{"compound": "Hf3N2O3", "space_group": "Cmcm", "system": "at 6 GPa", "method": "PET-OMat-S (machine-learned potential)", "atomic volume [Å3/atom]": 14}
{"compound": "ZrWC2", "space_group": "P-6m2", "system": "+2.4% biaxial strain in the (0001) plane", "method": "DFT (PBE)", "calculated bandgap energy [eV]": 0.0}
{"compound": "B20 OsSi", "method": "HSE06@PBE", "calculated Eg^dir [eV]": 1.112, "experiment": "band gap = 0.34 eV (cubic FeSi type, 300 K)"}
{"compound": "CdHgSeTe", "space_group": "R3m, rhombohedral", "method": "PBE0", "calculated bandgap energy [eV]": 0.9}
{"compound": "AlGaIn2P4", "space_group": "R3m, rhombohedral", "system": "[11-20] axis strained by +2.4%, remaining dimensions unchanged", "method": "PET-MAD-S 1.6+D3(BJ) (machine-learned potential)", "E(ε) − E(0) [meV atom⁻¹]": 5.141, "longitudinal stress in uniaxial tension (+) or compression (−) [GPa]": 2.959}
{"compound": "Ga3PAs2", "space_group": "Imm2, orthorhombic", "method": "DFT-LDA", "atomic volume [Å3/atom]": 21}
{"compound": "Hf2N2S", "space_group": "P6_3/mmc, hexagonal", "method": "DFT (PBEsol)", "atomic volume [Å3/atom]": 14}
{"compound": "SnZrSr2O6", "space_group": "I4/m, tetragonal", "system": "(110) biaxial strain, ε∥ = +2%, ε⊥ = 0", "method": "HSE06 hybrid DFT", "calculated bandgap energy [eV]": 5.6}
{"compound": "O3-type CrNaS2", "system": "(0001) biaxial strain, ε∥ = -3%, ε⊥ = 0", "method": "DFT (PBEsol)", "net magnetization [μB/atom]": 0.8}
{"compound": "SnSiS2Se2", "system": "2D sheet, in the SnGeS2Se2 lattice", "method": "DFT (PBE)", "remark": "doubtful", "ionization potential [eV]": 6.2}
{"compound": "SnC2Si9", "space_group": "P3, trigonal", "method": "GLLB-SC", "electron effective mass [mₑ]": 0.30}
{"compound": "PbAl2SrO6", "space_group": "P4/mmm, tetragonal", "system": "in the BaAl2PbO6 lattice", "method": "DFT (PBE)", "calculated bandgap energy [eV]": 0.0}
{"compound": "BaCaW2O8", "space_group": "I-4", "system": "at 15 GPa", "method": "DFT (PBE)", "calculated bandgap energy [eV]": 3.9}
{"compound": "rock-salt LaP", "space_group": "Fm-3m, cubic", "method": "LAK", "calculated bandgap energy [eV]": 0.4}
{"compound": "spinel Ti2LiO4", "space_group": "Fd-3m, cubic", "system": "+0.75% (001) biaxial strain", "method": "RPBE", "atomic volume [Å3/atom]": 11, "experiment": "unstrained Ti2LiO4 (Fd-3m): volume = 10.55 Å³/atom (diffraction)"}
{"compound": "PbSrHfSnO6", "space_group": "P4/mmm", "method": "vdW-DF-C09", "atomic volume [Å3/atom]": 14}
{"compound": "In2AlGaO6", "space_group": "R3", "system": "-2% biaxial strain in the (0001) plane", "method": "HSE06@PBE", "calculated bandgap energy [eV]": 3.7}
{"compound": "AlW2Hf2C3", "space_group": "P-3m1, trigonal", "system": "+1.5% (0001) biaxial strain", "method": "SevenNet-l3i5 (machine-learned potential)", "E(ε) − E(0) [meV atom⁻¹]": 4.758, "half-trace of the in-plane stress tensor (compression negative) [GPa]": 3.799}
{"compound": "NbVO5", "space_group": "Pmn21", "method": "DFT (PBEsol)", "harmonic mean of the directional hole effective masses [mₑ]": 2.381}
{"compound": "TiTa2Hf2Se10", "space_group": "P3m1, trigonal", "system": "+0.5% (0001) biaxial strain", "method": "PBE+D3(BJ)", "calculated bandgap energy [eV]": 0.0}
{"compound": "Co2Mn", "space_group": "P-3m1, trigonal", "method": "DFT (PBE)", "formation energy from the elements [eV per atom]": 0.1}
{"compound": "Nb3ZrC4", "space_group": "R-3m, rhombohedral", "system": "+1.5% (0001) biaxial strain", "method": "PET-OMAD-S (machine-learned potential)", "E(ε) − E(0) [meV atom⁻¹]": 6.773, "half-trace of the in-plane stress tensor (compression negative) [GPa]": 6.323}
{"compound": "ZnCdTe2", "space_group": "R3m, rhombohedral", "system": "-2.4% (0001) biaxial strain", "method": "PBE+D3", "harmonic mean of the directional hole effective masses [mₑ]": 0.162, "E(ε) − E(0) [meV atom⁻¹]": 9.835, "half-trace of the in-plane stress tensor (compression negative) [GPa]": -2.105}
{"compound": "CoNiSi4", "space_group": "C2/m", "system": "-0.8% biaxial strain in the (001) plane", "method": "SevenNet-l3i5 (machine-learned potential)", "E(ε) − E(0) [meV atom⁻¹]": 0.752, "half-trace of the in-plane stress tensor (compression negative) [GPa]": -1.147}